Calculated properties

LiCa2Si3 (space group P6/mmm) | GGA-PBEsol | volume 20.5 Å³ per atom; vs measured: LiCa2Si3 (Pnnm): volume = 21.59 Å³/atom (diffraction)
BaTa8Se5 (space group Cmmm) | r²SCAN | bulk modulus 60 GPa